formula & symmetry & case & functional & volume [Å³/atom] & measured \\
\hline
ordered In0.6Ga0.4Sb & I-4m2 & - & MS1 & 32.6 & - \\
Ge4MnNi3Y2 & P-4m2 & - & r²SCAN & 16.3 & - \\
CdAuP & P63/mmc & - & PBEsol & 19.3 & - \\
CFeGaMo & P-3m1 & - & r²SCAN & 11.9 & - \\
Ga5Ni2RhRu2 & R-3m & uniaxially strained by +0.5% along [0001] & r²SCAN & 13.0 & - \\
GePPd2Sr & I4mm & - & r²SCAN & 18.7 & - \\
Ge2HfSSe5 & Cm & - & HSE06+D3 & 24.4 & - \\
Ni7Ti & P-6m2 & - & MEAM (force field) & 11.5 & - \\
SrCa3SiGe & Cm & - & PBEsol & 28.2 & - \\
Nb3Mn5Co3Ga & P3m1 & - & PBEsol & 12.2 & - \\
CGe7 & P-43m & -1.6% (111) biaxial strain & r²SCAN & 19.3 & - \\
NO2SiY & Imma & - & r²SCAN & 9.5 & NO2SiY (Cmcm): volume 12.95 Å³/atom (diffraction) \\
CTe2 & P42/mnm & at 2 GPa & LDA & 26.4 & - \\
CaH2 & Fm-3m & +0.5% biaxial strain in the (001) plane & r²SCAN0 & 13.4 & unstrained CaH2 (Pnma): volume 11.98 Å³/atom (diffraction) \\
LiTlTiF6 & P312 & +3% biaxial strain in the (0001) plane & r²SCAN & 16.1 & - \\
arsenic monoselenide & P6_3/mmc & under 4.5 GPa & vdW-DF-C09 & 25.2 & AsSe (P21/c) at ambient pressure: volume 26.63 Å³/atom (diffraction) \\
F6KU & R-3 & - & HSE06 & 17.3 & - \\
Au2B2S2SeTe & C2 & - & HSE06 & 18.8 & - \\
B3InNP3 & Pm & - & PET-OMat-S (machine-learned potential) & 13.7 & - \\
Se & C2/c & at 2 GPa & rev-vdW-DF2 & 26.0 & Se (P21/c) at ambient pressure: volume 29.81 Å³/atom (299 K, diffraction) \\
Ba2SnTe5 & Cm & - & PBEsol & 36.8 & Ba2SnTe5 (P21/c): volume 36.63 Å³/atom (293 K, diffraction) \\
Pt7Pb & Fm-3m & -1% biaxial strain in the (110) plane & PBEsol & 15.8 & - \\
La2N2Se2Ti & I4/mmm & - & PBEsol & 18.2 & - \\
NiAs-type vanadium monosulfide & - & under 5 GPa & vdW-DF3-opt1 & 12.6 & VS (P63/mmc) at ambient pressure: volume 14.21 Å³/atom (diffraction) \\